tetragonal Cu2Cd2O5 in I4_1/amd by r2SCAN -> magnetic moment per atom 0.0 μB/atom
tetragonal BaMn2Cu3GeAs2 in P4mm by r2SCAN -> magnetic moment per atom 0.0 μB/atom
NiMnO3 in Pnnm by r2SCAN+U -> magnetic moment per atom 0.0 μB/atom; vs observed: NiMnO3 (ilmenite, R-3): saturation moment per atom = 0.14 μB (approximate, per formula unit)
KBaLaScInN4 in P4/nmm by r2SCAN (remark: the magnetic order is undecided) -> magnetic moment per atom 0.0 μB/atom
rhombohedral ScNbOSe3 in R-3m by r2SCAN+rVV10 -> magnetic moment per atom 0.0 μB/atom
OsSe6 in C2/m by r2SCAN+rVV10 -> magnetic moment per atom 0.0 μB/atom
tetragonal NaCuTe in P4/nmm by r2SCAN+rVV10 -> magnetic moment per atom 0.0 μB/atom
K3Rh2 in P-1 by r2SCAN (remark: the magnetic order is undecided) -> magnetic moment per atom 0.1 μB/atom
tetragonal DyMnSi in P4/nmm by r2SCAN (remark: 4f moments left out) -> magnetic moment per atom 0.0 μB/atom
orthorhombic CoP2 in P2_12_12 by r2SCAN -> magnetic moment per atom 0.0 μB/atom
tetragonal Mn4Rh3Pt in I4/mmm by r2SCAN (remark: the magnetic order is undecided) -> magnetic moment per atom 0.0 μB/atom
K2Ba2Cu5Ti5F36 in P-1 by r2SCAN+U -> magnetic moment per atom 0.0 μB/atom
orthorhombic U2TiC2 in Cmcm by r2SCAN -> magnetic moment per atom 0.0 μB/atom
monoclinic NiSc2Se5 in Cm by r2SCAN+rVV10 (remark: the magnetic order is undecided) -> magnetic moment per atom 0.0 μB/atom
tetragonal Mn4Ni5Cu6Al in P4/mmm by r2SCAN -> magnetic moment per atom 0.0 μB/atom
1T-CrS2 by r2SCAN+rVV10 -> magnetic moment per atom 0.7 μB/atom
trigonal NiSi5 in P-3m1 by r2SCAN -> magnetic moment per atom 0.0 μB/atom
LaYCrO6 in C2 by r2SCAN -> magnetic moment per atom 0.0 μB/atom
rhombohedral Ca3TiO5 in R-3m by r2SCAN -> magnetic moment per atom 0.0 μB/atom
Li3MnO4 in Pmn21 by r2SCAN (remark: the magnetic order is undecided) -> magnetic moment per atom 0.0 μB/atom
cubic TiFeCoSi in Fm-3m by r2SCAN (remark: the magnetic order is undecided) -> magnetic moment per atom 0.0 μB/atom; vs observed: TiFeCoSi (F-43m): saturation moment per atom = 0.3108 μB (magnetometry)
Ru3S5F2 in P21 by r2SCAN+rVV10 -> magnetic moment per atom 0.0 μB/atom
Ga2SiO5 in P-1 by r2SCAN -> magnetic moment per atom 0.0 μB/atom
rhombohedral Sr5Ca2Hf7(BO3)14 in R3 by PBE0 -> magnetic moment per atom 0.0 μB/atom
monoclinic Er(OH)Se in P2_1/c by r2SCAN+rVV10 (remark: 4f moments left out) -> magnetic moment per atom 0.0 μB/atom
orthorhombic PdTiO4 in Pmn2_1 by r2SCANh -> magnetic moment per atom 0.0 μB/atom
orthorhombic CaMgFeTe3 in Pmc2_1 by r2SCAN -> magnetic moment per atom 0.0 μB/atom
tetragonal Fe4CoAl4Ge in P4/m by r2SCAN -> magnetic moment per atom 0.0 μB/atom
triclinic Ba2CuTaTe5 in P1 by r2SCAN -> magnetic moment per atom 0.0 μB/atom
CsCl-type RuSi by r2SCAN -> magnetic moment per atom 0.0 μB/atom
rhombohedral BiNi2AlO6 in R3 by r2SCAN+U+rVV10 -> magnetic moment per atom 0.0 μB/atom
rhombohedral LaNdCo2 in R3m by r2SCAN (remark: 4f moments left out) -> magnetic moment per atom 0.0 μB/atom